First-principles data

According to r2SCAN meta-GGA, rock-salt NaCl (space group Fm-3m) has a mean atomic volume of 21.9 A^3/atom. As measured, it has a volume of 22.43 Å³/atom (diffraction).
According to r²SCANh, szomolnokite (FeSO4·H2O) (space group #15) has a shear modulus of a randomly oriented polycrystal of 25.4 GPa, a tensile modulus (isotropic) of 65.5 GPa, a Poisson's ratio of a randomly oriented polycrystal of 0.291, a C11 of 128 GPa, a C12 of 60.6 GPa and a C13 of 35.2 GPa.
According to LAK, Pd2ZrIn (space group Fm-3m) has a lattice parameter a of 6.707 angstrom. In the lab, Pd2ZrIn (Fm-3m) shows a = 6.536 Å (L2_1 Heusler, polycrystal, powder XRD).
At the HSE06 hybrid DFT level, isoferroplatinum (FePt3) shows a lattice parameter a of 3.892 angstrom. Experimentally, FePt3 (Pm-3m) has a = 3.866 Å (isoferroplatinum).
At the revPBE+D3 level, zircon-type holmium orthovanadate shows a shear modulus of a randomly oriented polycrystal of 51.0 GPa, a tensile modulus (isotropic) of 136 GPa, a Poisson's ratio of a randomly oriented polycrystal of 0.334, a C11 of 252 GPa, a C12 of 48.9 GPa and a C13 of 84.4 GPa. Experiment gives HoVO4 (I41/amd) a C11 of 246.4 GPa.
According to revPBE+D3, tetragonal silver thiogallate has a B_0 of 66 GPa. In experiments on it, the bulk modulus is 60 GPa (chalcopyrite).
According to rev-vdW-DF2, C1b MnNiSb has a computed electronic band gap of 0.00 eV. In the lab, MnNiSb (F-43m) shows a band gap of 0 eV (C1_b half-Heusler, metallic, no gap).
At the BEEF-vdW level, tetragonal yttrium chromate(V) (YCrO4) (space group #141) shows a B_0 of 119 GPa. When it is measured, the bulk modulus is 136 GPa (zircon, powder, 300 K, high-pressure XRD).
At the LAK level, β-FeSe (space group P4/nmm) shows a longitudinal sound speed of 3.06 km s⁻¹, a transverse sound velocity of 1.79 km s⁻¹ and a Debye temperature θ_D of 192 K. When it is measured, the Debye temperature is 223 K (in the orthorhombic phase below about 90 K, from the low-temperature heat capacity, on a single crystal).
According to revTPSS, chalcopyrite AGSe has a lattice parameter a of 6.010 angstrom and a c lattice constant of 11.033 angstrom. Experiment gives it a = 5.98 Å (chalcopyrite, 300 K).
According to r2SCAN meta-GGA, scheelite SrWO4 (space group I41/a) has a binding energy per atom relative to free atoms of 6.41 eV/atom.
According to PET-OMat (a learned potential that was trained on PBE), at its own relaxed structure and not DFT's, L12 YPt3 (space group Pm-3m) has a mean atomic volume of 17.5 A^3/atom. In the lab, it shows a volume of 16.84 Å³/atom (diffraction).